Crystal, Symmetry, Case, Theory, Result, observed
dimorphite (As4S3), Pnma, -, r2SCAN0, cell length a 9.446 Å; b-axis lattice constant 8.261 Å; unit-cell parameter c 10.573 Å, "a = 11.21, b = 9.9, c = 6.58 Å (diffraction, on the paper's own axes)"
Ba2B10O17, P-1, -, r2SCANh, cell length a 6.719 Å; b-axis lattice constant 9.908 Å; unit-cell parameter c 10.092 Å; lattice angle α 76.12 deg; angle between the a and c axes 82.75 deg; interaxial angle gamma 72.89 deg, -
Mn₃Ta₂O₈, I4₁/a, on the r2SCAN+U structure, HISS, calculated lowest direct bandgap 4.72 eV, -
rock-salt CaSe, -, -, LDA, ε_∞ 6.02, electronic permittivity 5.04 (rock-salt)